DFT results

Within r2SCAN meta-GGA, MnSTe [P-6m2] is found to have a net magnetic moment μ of 0.96 μ_B/atom.
Sr2HfRuO6 [I4/m, No. 87] (+1.12% shear strain between [110] and [001]) was studied in GGA-PBE, where its net magnetic moment μ equals 0.20 μ_B/atom.
Within PW91+U, InSbNi$_{2}$O$_{6}$ [R3] (+2% (0001) biaxial strain) is found to have a net magnetic moment μ of 0.00 μ_B/atom.
B2 ZnEr [Pm-3m] was studied in GGA-PBEsol, where its net magnetic moment μ equals 1.60 μ_B/atom.
Within GGA-PBE, Fe$_{2}$Co$_{2}$PtNi [P4mm] (+1.2% (001) biaxial strain) is found to have a net magnetic moment μ of 1.67 μ_B/atom.
Within GGA-PBE, Nb6Co16Si7 [Fm-3m] is found to have a net magnetic moment μ of 0.00 μ_B/atom.
MnCuCd$_{2}$ [P4/mmm] (+2.4% (001) biaxial strain) was studied in r2SCAN meta-GGA, where its net magnetic moment μ equals 1.02 μ_B/atom.
Within GGA-PBE, ZrFe$_{4}$P$_{2}$ [P4$_{2}$/mnm] is found to have a net magnetic moment μ of 0.74 μ_B/atom.
HfNi12Ga3 [P4/mmm] (+2% biaxial strain in the (001) plane) was studied in DFT-LDA (remark: doubtful), where its net magnetic moment μ equals 0.00 μ_B/atom.
IrCo$_{2}$Ni [P4/mmm] (external pressure of 8 GPa) was studied in GGA-PBE (remark: doubtful), where its net magnetic moment μ equals 0.96 μ_B/atom.
Experiment gives Fe5Si3 (P63/mcm) a saturation moment per atom of 0.606 μB (D8_8 (Mn5Si3 type), 0 K). Within GGA-PBE, Fe$_{5}$Si$_{3}$ [P6$_{3}$/mcm] is found to have a net magnetic moment μ of 0.98 μ_B/atom.
Within GGA-PBEsol, Mn2OS [P21/m] is found to have a net magnetic moment μ of 0.00 μ_B/atom.
Fe$_{3}$CoB$_{4}$ [Pm] (-1% uniaxial deformation along [001]) was studied in GGA-PBE, where its net magnetic moment μ equals 0.42 μ_B/atom.
Within GGA-PBEsol, chromium mononitride [I4/mmm] (-1% uniaxial deformation along [001]) is found to have a net magnetic moment μ of 0.00 μ_B/atom.
In experiments on unstrained Cu2MnSnS4 (I-42m), the saturation moment per atom is 0.5875 μB (in a saturating field, 1.4 K, vibrating-sample magnetometry). stannite Cu2MnSnS4 [I-42m] (+0.75% uniaxial strain along [100]) was studied in GGA-PBE, where its net magnetic moment μ equals 0.61 μ_B/atom.
Within RPBE, Ba3IrMn2O9 [R3m] (-4.5% biaxial strain in the (0001) plane) is found to have a net magnetic moment μ of 0.05 μ_B/atom.